{"formula": "Sc3Ge", "sg": "No. 221", "xc": "HSE", "DOS near EF (about ±0.2 eV) [states/eV per atom]": 1.659, "average vF [10⁵ m/s]": 2.609}
{"formula": "ordered RhBiSe0.75S0.25", "sg": "No. 146", "case": "-0.8% axial strain in the [11-20] direction", "xc": "HISS+SOC", "calculated Eg^dir [eV]": 1.211, "E(ε) − E(0) [meV per atom]": 0.715, "applied uniaxial stress (σ > 0 for tension) [GPa]": -1.404}
{"formula": "ordered Sc0.25Al0.75N", "sg": "No. 6", "case": "(100) in-plane biaxial strain of +2%", "xc": "PBEsol on HSE06 bands + spin-orbit coupling", "directionally averaged electron mobility at 300 K [cm2/V·s]": 378.0, "mean mobility of electrons parallel to the strained plane at T = 300 K [cm2/V·s]": 469.3, "electron mobility perpendicular to the strained plane at 300 K [cm2/V·s]": 195.4, "direction-averaged hole drift mobility at 300 K [cm2/V·s]": 23.88, "average hole mobility in the strained plane at 300 K [cm2/V·s]": 10.92, "mobility of holes along the normal to the strained plane at T = 300 K [cm2/V·s]": 49.80}
{"formula": "PbHgAg2Te4", "sg": "No. 121", "xc": "GGA-PBEsol", "lowest q = 0 optical phonon frequency ν_opt (minus sign if imaginary) [cm^-1]": 25.78}
{"formula": "Ca2Zn3Al", "sg": "Cm", "xc": "SG4", "DOS near EF (about ±0.2 eV) [states/eV per atom]": 0.462}
{"formula": "AsNS2F6", "sg": "No. 12", "case": "under 0.5 GPa", "xc": "HSE06+D3(BJ)", "V/N [Å³ per atom]": 15.5}
{"formula": "ordered SnS0.75Se0.25Te", "sg": "No. 156", "xc": "BEEF-vdW", "remark": "doubtful: it relaxed to a cell whose proportions differ from the given one's by over 8%", "DOS near EF (about ±0.4 eV) [states/eV per atom]": 0.398}
{"formula": "Ga2SiO5", "sg": "No. 58", "xc": "GGA-PBEsol", "V/N [Å³ per atom]": 11.7}
{"formula": "Ruddlesden-Popper Ba2SnO4", "sg": "I4/mmm", "case": "-1.6% biaxial strain in the (001) plane", "xc": "GGA-PBEsol", "calculated band-gap energy [eV]": 2.93}
{"formula": "PtLaSbO6", "sg": "No. 149", "xc": "DFT-LDA", "calculated band-gap energy [eV]": 2.45}
{"formula": "ordered YHf0.5Ti0.5NO2", "sg": "No. 5", "xc": "GGA-PBEsol", "hole eff. mass (directional harmonic avg.) [mₑ]": 1.114, "GH [GPa]": 89.30, "E_Hill [GPa]": 231.3, "highest zone-center phonon frequency of the computed cell [cm^-1]": 861.5, "ν_VRH": 0.295, "isotropic aggregate VP [km/s]": 6.722}
{"formula": "Y3N2", "sg": "No. 164", "xc": "r2SCAN+SOC", "V/N [Å³ per atom]": 18.4}
{"formula": "KFrBr2", "sg": "No. 166", "xc": "r2SCAN+D3(BJ)", "remark": "without LO-TO splitting", "maximum zone-center phonon frequency (no LO-TO splitting) [cm^-1]": 121}
{"formula": "RbSnInF6", "sg": "P1", "xc": "GAM", "average electron effective mass [mₑ]": 1.02}
{"formula": "Cu2Sb-type MnAlGe", "sg": "P4/nmm", "case": "+2% uniaxial strain along [001], other dimensions held", "xc": "r²SCAN", "lowest q = 0 optical phonon frequency ν_opt (minus sign if imaginary) [cm^-1]": 119.8}
{"formula": "YTiHfIr2", "sg": "I-4m2", "case": "on the lattice of YTiNbIr2", "xc": "HSE", "DOS near EF (about ±0.2 eV) [states/eV per atom]": 0.652}
{"formula": "Bi3LuO4Br4", "sg": "No. 107", "xc": "rVV10", "hole eff. mass (directional harmonic avg.) [mₑ]": 1.285, "GH [GPa]": 23.55, "E_Hill [GPa]": 59.48, "highest zone-center phonon frequency of the computed cell [cm^-1]": 520.0, "alloy formation enthalpy from the P4/nmm parent compounds LuOBr and BiOBr [meV per atom]": 13.03, "ν_VRH": 0.263}
{"formula": "Y2SrF8", "sg": "No. 12", "case": "-0.5% axial strain in the [001] direction", "xc": "rev-vdW-DF2", "E(ε) − E(0) [meV per atom]": 0.138, "applied uniaxial stress (σ > 0 for tension) [GPa]": -0.676}
{"formula": "LiAgTa2S6", "sg": "R3", "xc": "GGA-PBEsol", "remark": "without LO-TO splitting", "maximum zone-center phonon frequency (no LO-TO splitting) [cm^-1]": 454}
{"formula": "Sc2Sr2O5", "sg": "No. 12", "xc": "GGA-PBEsol", "remark": "without LO-TO splitting", "maximum zone-center phonon frequency (no LO-TO splitting) [cm^-1]": 564}
{"formula": "Al6Zr2Sc", "sg": "No. 191", "case": "lattice parameters set to ScZr2Ga6 values", "xc": "HSE", "DOS near EF (about ±0.2 eV) [states/eV per atom]": 0.323}
{"formula": "CuNaC2", "sg": "No. 123", "case": "+0.5% axial strain in the [100] direction", "xc": "HSE", "calculated band-gap energy [eV]": 2.04}
{"formula": "GaCl", "sg": "Cmcm", "case": "+0.8% uniaxial strain along [001]", "xc": "rVV10", "calculated band-gap energy [eV]": 0.00}
{"formula": "calcium trisulfide", "sg": "No. 41", "xc": "WC", "V/N [Å³ per atom]": 21.3}
{"formula": "beta-strontium dibromide", "xc": "PET-OMAD-S (machine-learned potential)", "V/N [Å³ per atom]": 32.5, "lab value": "SrBr2 (P4/n): volume = 32.22 Å³/atom (diffraction)"}
{"formula": "BiSb3O8", "sg": "No. 5", "case": "(001) in-plane biaxial strain of +3%", "xc": "B3LYP", "calculated Eg^dir [eV]": 3.999}
{"formula": "Cs2SiS3", "sg": "No. 12", "xc": "optB88-vdW", "V/N [Å³ per atom]": 32.9}
{"formula": "InCsBr2", "sg": "No. 15", "xc": "HSE", "calculated band-gap energy [eV]": 3.01}
{"formula": "ZnCs2O2", "sg": "No. 139", "xc": "mBJ", "average electron effective mass [mₑ]": 0.62}
{"formula": "Cu6MoTi", "sg": "No. 123", "xc": "GGA-PBEsol", "density [g/cm³]": 8.604, "mean nearest-neighbor separation [Å]": 2.560, "cell parameter a [Å]": 4.419, "length of lattice vector c [Å]": 5.190, "average Cu-site bond length (12 nearest neighbors) [Å]": 2.661}
{"formula": "ordered MnFe2Al1.5In1.5", "sg": "No. 139", "xc": "r²SCAN", "V/N [Å³ per atom]": 15.2}
{"formula": "Ru3Hf2Zr", "sg": "No. 123", "xc": "GGA-PBEsol", "C33 [GPa]": 381.7, "C44 [GPa]": 78.67, "free-carrier plasma energy averaged over all directions [eV]": 4.518, "free-carrier plasma energy in the ab plane [eV]": 4.601, "ħω_p,c [eV]": 4.349, "direction-averaged ρλ [10⁻¹⁶ Ω m²]": 19.11}